DFT results

Hf2Ni3IrSi4 in P-4m2
functional: r2SCAN
mean atoms-in-molecules (AIM) basin volume for Hf: 13.4 Å3
mean atoms-in-molecules (AIM) basin volume for Ni: 13.7 Å3
mean atoms-in-molecules (AIM) basin volume for Ir: 21.1 Å3
mean atoms-in-molecules (AIM) basin volume for Si: 12.1 Å3

Ba2NiIrGa6 in R-3m, no. 166
functional: r2SCAN
ε″ (interband, 3 eV): 15
ε″ (interband, 5 eV): 6.2

Ba2La4Sb3N2 in I4/mmm, no. 139
functional: r2SCAN+rVV10
average volume per atom: 31.0 Å3/atom

Mg4Au3Sn in R-3m, no. 166
functional: r2SCAN
average volume per atom: 18.8 Å3/atom

Cr2TiO5 in C2/c, no. 15
functional: r2SCAN+U
average volume per atom: 10.2 Å3/atom

BaYCuS3 in Cmcm, no. 63
functional: r2SCAN with spin–orbit coupling
r2SCAN band gap with spin-orbit coupling: 1.41 eV

CuInGa3 in P21/m
functional: r2SCAN
n(Cu 3d) per atom summed over filled states: 9.7
occupied Cu 3d band centre relative to EF: -3.91 eV
n(In 5s) per atom summed over filled states: 1.2
occupied In 5s band centre relative to EF: -4.65 eV
n(In 5p) per atom summed over filled states: 1.7
occupied In 5p band centre relative to EF: -4.15 eV

C12H10O4S2 in P-1, no. 2
functional: r2SCAN with spin–orbit coupling
r2SCAN band gap with spin-orbit coupling: 2.18 eV

YPd2Au8 in C2/m
functional: r2SCAN
unscreened Drude ħω_p: 4.54 eV
lowest bare plasma energy over all polarisations: 4.24 eV
−Re(ε)/Im(ε) at a wavelength of 633 nm: 0.36
solar-weighted absorptance of an optically thick sample: 38 %
visible transmittance T_vis at a film thickness of 10 nm: 29 %
energy width ΔE of the hyperbolic window: 0.00 eV

CaMn2AsN in Cmcm, no. 63
functional: r2SCAN
Pugh's ratio B/G: 1.39
vl: 5.38 km s⁻¹
vt: 3.26 km s⁻¹
average sound speed v_avg: 3.60 km s⁻¹
Debye temperature: 426 K
minimum lattice thermal conductivity: 1.0 W/mK

Ag4Ni2F9 in C2/c, no. 15
functional: r2SCAN+U
site-projected magnetic moment of Ni: 1.72 μB

YbRuGe in P4/nmm, no. 129
functional: r2SCAN
magnitude of the Yb spin magnetic moment with spin-orbit coupling: 0.14 μB
net spin magnetisation including spin-orbit coupling: 0.13 μB per formula unit

sodium zinc antimonide in P4/nmm, no. 129
functional: r2SCAN
DOS at EF: 0.080 per eV per atom

Cs2Cu3IrF12 in R-3m, no. 166
functional: r2SCAN+U
n(F 2p) per atom summed over filled states: 5.7
normalized first moment of the occupied F 2p projected density of states about the VBM: -4.41 eV

PtAu2Sb6 in P-31m
functional: r2SCAN+rVV10
n(Pt 5d) per atom summed over filled states: 9.0
occupied Pt 5d band centre relative to EF: -3.95 eV
n(Au 5d) per atom summed over filled states: 9.5
occupied Au 5d band centre relative to EF: -5.62 eV
n(Sb 5s) per atom summed over filled states: 1.8
occupied Sb 5s band centre relative to EF: -9.49 eV

V2Fe3Pt3 in Pmmm, no. 47
functional: r2SCAN
net magnetic moment μ: 0.47 μB per atom

K2MgNp3O12 in C2/m, no. 12
functional: r2SCAN
closest Np–O contact distance: 1.85 Å
closest Mg–O contact distance: 2.04 Å
closest K–O contact distance: 2.83 Å

YCr3O9 in P1
functional: r2SCAN
Curie–Weiss θ: -216 K

norsethite barium magnesium carbonate in R-3c, no. 167
functional: r2SCAN
average volume per atom: 12.2 Å3/atom
expt.: BaMg(CO3)2 (R32): volume 12.21 Å³/atom (diffraction)

Sc3HfGeSi7 in Pmm2
functional: r2SCAN
n(Ge 4p) per atom summed over filled states: 2.9
occupied Ge 4p band centre relative to EF: -3.24 eV
n(Si 3p) per atom summed over filled states: 2.8
occupied Si 3p band centre relative to EF: -3.42 eV

YZnIn in P-6m2, no. 187
functional: r2SCAN
ωp: 4.90 eV
root-mean-square Fermi velocity: 6.21 ×10⁵ m/s
ρ0 × λ: 13.4 ×10⁻¹⁶ Ω m²
smallest principal plasma frequency: 4.60 eV
Drude plasma energy (maximum over directions): 5.45 eV
figure of merit ρλ along the optimal transport axis: 10.2 ×10⁻¹⁶ Ω m²

ordered HgSe0.5S0.5 in I-42d, no. 122
functional: r2SCAN+rVV10
ε″ (interband, 0.5 eV): 4.5
ε″ (interband, 0.75 eV): 4.1
ε″ (interband, 1 eV): 3.9
ε″ (interband, 1.25 eV): 3.8
ε″ (interband, 1.5 eV): 3.9
ε″ (interband, 2 eV): 4.6

LiPH2Se2 in C2/m
functional: r2SCAN+rVV10
m*h,b: 0.43 m_e
mh* (7° from c): 1.7 m_e
valence-band hole effective mass at an angle of 7° to the reciprocal axis a*: 8.7 m_e

Mn3Sb(PO4)4 in Cm, no. 8
functional: r2SCAN+U
closest P–O contact distance: 1.50 Å
closest Mn–O contact distance: 1.87 Å
closest Sb–O contact distance: 1.95 Å